First-principles data

Experimentally, GaN (P63mc) has a volume of 11.52 Å³/atom (diffraction). According to optB88-vdW, zinc blende GaN has a volume of 12 Å³ per atom.
According to SevenNet-l3i5 (machine-learned potential), WMoO6 [P21] (+1% uniaxial strain along [100]) has a volume of 15 Å³ per atom.
According to PET-OMat-S (machine-learned potential), Si2 Ti1 Zr1 [Pmn2_1, orthorhombic] (+1.2% (001) biaxial strain) has a volume of 17 Å³ per atom.
According to DFT-PBE, Pd5 Si1 Sn1 [R3m, rhombohedral] has a volume of 17 Å³ per atom.
According to PBE+D3(BJ), SnNCl [P3m1] has a volume of 19 Å³ per atom.
According to PET-OMAD-S (machine-learned potential), HfWO4 [P21] (+3.6% uniaxial strain along [100]) has a volume of 11 Å³ per atom.
According to DFT (LDA), NaBiS2 [R-3m] (+1.6% biaxial strain in the (0001) plane) has a volume of 23 Å³ per atom.
As measured, Mo1 N1 (P63mc) has a volume of 10.01 Å³/atom (diffraction). At the DFT-PBE level, Mo1 N1 [P6_3/mmc, hexagonal] shows a volume of 10 Å³ per atom.